Calculated properties

* NaAlSe2 in I-42d: r2SCAN meta-GGA average volume per atom 26.2 Å^3/atom [experimental value: NaAlSe2 (C2/c): volume = 24.88 Å³/atom (diffraction)]
* rubidium germanium bromide (RbGeBr3) in P212121: r2SCAN+rVV10 average volume per atom 32.5 Å^3/atom [experimental value: RbGeBr3 (Pna21): volume = 34.80 Å³/atom (diffraction)]
* Sr2AsI in R-3m: r2SCAN+rVV10 average volume per atom 35.4 Å^3/atom
* Cs2(AsF6)F in P4/nmm: r2SCAN meta-GGA average volume per atom 21.2 Å^3/atom
* KNbS3 in Cmcm: HSEsol average volume per atom 26.6 Å^3/atom
* Fe3O3N in Ima2: r2SCAN meta-GGA average volume per atom 10.4 Å^3/atom
* SiNH in P213: r2SCAN meta-GGA average volume per atom 9.2 Å^3/atom
* Ta2NbB3S2 in P3m1, spin-paired calculation: r2SCAN+rVV10 average volume per atom 13.4 Å^3/atom
* TlAgTe in P4/nmm: r2SCAN+rVV10 average volume per atom 28.8 Å^3/atom [experimental value: TlAgTe (Pnma): volume = 27.63 Å³/atom (diffraction)]
* half-Heusler LiMgSb: r2SCAN meta-GGA average volume per atom 24.1 Å^3/atom
* Sr2NiMoO6 in I4/m: DFT (PBE) average volume per atom 12.4 Å^3/atom [experimental value: volume = 12.16 Å³/atom (diffraction)]
* Ba2Sr5V2O11 in I4/mmm: r2SCAN+U average volume per atom 15.5 Å^3/atom
* Li6Mg4O7 in R-3m: r2SCAN meta-GGA average volume per atom 8.5 Å^3/atom
* Be3Al2Si5C8 in P3m1: r2SCAN meta-GGA average volume per atom 9.6 Å^3/atom
* SrPdSb in Pnma: r2SCAN meta-GGA average volume per atom 24.9 Å^3/atom
* La2LuAlO6 in R-3: r2SCAN meta-GGA average volume per atom 12.7 Å^3/atom